Simulation summary

## CrTlS2 (space group R3m, rhombohedral)
DFT-r2SCAN results
cell volume per atom: 20.7 Å³/atom
measured: volume = 19.80 Å³/atom (diffraction)

## C15b Ni5Hf
OFR2 results
cell volume per atom: 11.9 Å³/atom

## PbCaN2 (space group P-4m2, tetragonal), non-spin-polarized
DFT-r2SCAN results
cell volume per atom: 18.0 Å³/atom

## Fe5CoGa2 (space group Pbam)
DFT-PBEsol results
cell volume per atom: 11.6 Å³/atom